DFT results

Calculations on WMo₃S₆Se₂ [Imm2, no. 44] (external pressure of 0.5 GPa) with optB88-vdW yield a calculated band gap of 0.69 eV.
With GW (G₀W₀@PBE), we obtain for C₄Cl₄S₃ [P1̄, no. 2] (external pressure of 2 GPa) a calculated smallest direct gap of 4.067 eV.
With PBE0, we obtain for TiO₂ [P6₃/mmc, no. 194] a calculated band gap of 5.72 eV. Experiment gives TiO2 (phase not stated) a band gap of 3.0 eV (bulk).
Calculations on ordered CuS₀.₅Te₀.₅ [R3m, no. 160] (external pressure of 3 GPa) with DFT-PBEsol yield a volume of 19.3 Å³ per atom.
Calculations on Cr₂OTeCl₂ [Pmmn, no. 59] (external pressure of 1 GPa) with rVV10 yield a magnetic moment of 1.04 μB per atom.
Calculations on C₁₈H₁₂N₂S₂ [P1̄, no. 2] with SCC-DFTB+LJ (tight binding) yield a hole mass (harmonic mean over directions) of 3.301 m_e.
With SOGGA, we obtain for L10 CoPt (magnetic moments in a 120° spiral) a density of states within about 0.4 eV of the Fermi level of 1.809 states/eV per atom, a largest spin moment on one atom of 1.462 μB and an energy relative to the parallel start of 200.2 meV per Co atom. As measured, CoPt (P4/mmm) has an ordered moment of 1.7 μB (for Co, on a powder).
Calculations on CoPd₃Ni [Cm, no. 8] with MACE-MPA-0 (machine-learned potential) yield a shear modulus (Hill average) of 61.95 GPa, a Young's modulus (Hill average) of 165.9 GPa, a Poisson's ratio (Hill average) of 0.339, a longitudinal speed of sound in a polycrystal of 4.926 km/s, a transverse speed of sound in a polycrystal of 2.430 km/s and an elastic Debye temperature of 338.4 K.
Calculations on D019 Fe₃Ge [P6₃/mmc, no. 194] with LDA+SOC yield a density of states within about 0.2 eV of the Fermi level of 1.089 states/eV per atom, a largest spin moment on one atom of 1.905 μB and a largest orbital moment on one atom, in size of 0.051 μB. Experiment gives Fe3Ge (P63/mmc) an ordered moment of 2 μB (hexagonal kagome, Mn3Sn type, for Fe).
With DFT (r2SCAN), we obtain for In₂BPAs₂ [Imm2, no. 44] a lattice constant a of 3.848 Å, a lattice constant b of 3.900 Å, a lattice constant c of 17.65 Å, a density of 5.281 g/cm³ and a mean distance to the nearest neighbour of 2.376 Å.
With GFN1-xTB (tight binding), we obtain for spinel ZnTi₂O₄ ((111)-plane biaxial strain: +2%) a density of states within about 0.4 eV of the Fermi level of 1.309 states/eV per atom, an energy relative to the unstrained cell of 3.534 meV/atom and a mean in-plane stress, positive in tension of 2.321 GPa.
With rev-vdW-DF2, we obtain for SbCl5 [P63/mmc] (at 1 GPa) a volume of 29.1 Å³ per atom. In the lab, SbCl5 (P63/mmc) at ambient pressure shows a volume of 31.50 Å³/atom (diffraction).